First-principles data

DFT (r2SCAN) run on monoclinic InAlZn₄Sr₂Si₂ (space group C2, no. 5) finished: bulk modulus K = 64 GPa
MACE-MPA-0 (machine-learned potential) run on monoclinic Nb₂BaO₆ (space group C2/m, no. 12) finished: bulk modulus K = 76 GPa
PET-OMat-S (machine-learned potential) run on CaYB4 (space group P6/mmm) finished: bulk modulus K = 122 GPa
PBEsol+U run on cubic TiZnF₆ (space group Fm3̄m, no. 225) finished: bulk modulus K = 105 GPa
DFT (PBEsol) run on Hf4SiP (space group I422) finished: bulk modulus K = 155 GPa
DFT (PBEsol) run on orthorhombic C₃Ge₂Si (space group Imm2, no. 44) finished: bulk modulus K = 181 GPa
PET-OMAD-S (machine-learned potential) run on hexagonal RhRu (space group P6̄m2, no. 187) finished: bulk modulus K = 310 GPa
DFT (PBEsol) run on hexagonal Al₃PdAg₂Zr₃ (space group P6̄2m, no. 189) finished: bulk modulus K = 132 GPa
DFT (PBEsol) run on cubic Rb₄ClBr₃ (space group Pm3̄m, no. 221) finished: bulk modulus K = 14 GPa
DFT (PBEsol) run on cubic MgCoSb (space group F4̄3m, no. 216) finished: bulk modulus K = 99 GPa
PET-OMAD-S (machine-learned potential) run on tetragonal ZnMgSr (space group P4/nmm, no. 129) finished: bulk modulus K = 28 GPa
DFT (PBEsol) run on orthorhombic CdAs₂ (space group Pna2₁, no. 33) finished: bulk modulus K = 50 GPa
MACE-MPA-0 (machine-learned potential) run on trigonal In₂La₃Si (space group P3̄m1, no. 164) finished: bulk modulus K = 54 GPa
DFT (PBEsol) run on tetragonal Pt₂Ti₂Ca (space group I4/mmm, no. 139) finished: bulk modulus K = 125 GPa
DFT (PBEsol) run on Sc2SeS (space group R3m) finished: bulk modulus K = 101 GPa
DFT (r2SCAN) run on triclinic AlSnKF₆ (space group P1, no. 1) finished: bulk modulus K = 26 GPa
DFT (PBEsol) run on rhombohedral AlScBi₂O₆ (space group R3, no. 146) finished: bulk modulus K = 121 GPa
DFT (PBEsol) run on orthorhombic Nb₂W₂CN₃ (space group Amm2, no. 38) finished: bulk modulus K = 374 GPa
DFT (PBEsol) run on K2MgGeTe4 (space group I-42m) finished: bulk modulus K = 20 GPa
MACE-MPA-0 (machine-learned potential) run on Mg2Cu3Bi (space group R-3m) finished: bulk modulus K = 55 GPa
MACE-MPA-0 (machine-learned potential) run on monoclinic AuLiP₂ (space group Cm, no. 8) finished: bulk modulus K = 39 GPa
DFT (PBEsol) run on ScNiCu (space group Cmcm) finished: bulk modulus K = 129 GPa
PET-OMAD-S (machine-learned potential) run on tetragonal GaAlZnSe₄ (space group I4̄, no. 82) finished: bulk modulus K = 41 GPa
MACE-MPA-0 (machine-learned potential) run on scheelite-type YAsO₄ finished: bulk modulus K = 143 GPa [measured: bulk modulus 149 GPa (powder, 295 K, synchrotron XRD in a diamond-anvil cell)]
PET-MAD-S 1.6 (machine-learned potential) run on Cu2HgSnS2Te2 (space group Fmm2) finished: bulk modulus K = 56 GPa
PET-OMAD-S (machine-learned potential) run on hexagonal Rh₂Ge (space group P6̄2m, no. 189) finished: bulk modulus K = 219 GPa
PET-OMat-S+D3(BJ) (machine-learned potential) run on orthorhombic MgCu₂SiSe₂Te₂ (space group Fmm2, no. 42) finished: bulk modulus K = 59 GPa
PBEsol+D3(BJ) run on trigonal Al₄P₃As (space group P3m1, no. 156) finished: bulk modulus K = 87 GPa
DFT (PBEsol) run on orthorhombic Zn₃Mg₂Se₄Te (space group Imm2, no. 44) finished: bulk modulus K = 54 GPa
MACE-MPA-0 (machine-learned potential) run on orthorhombic Cu₄PdLa (space group Cmmm, no. 65) finished: bulk modulus K = 99 GPa
DFT (PBEsol) run on orthorhombic Al₂In₂PSb₃ (space group Pmm2, no. 25) finished: bulk modulus K = 53 GPa
rVV10 run on Te4Sb3AsI4 (space group Cm) finished: bulk modulus K = 22 GPa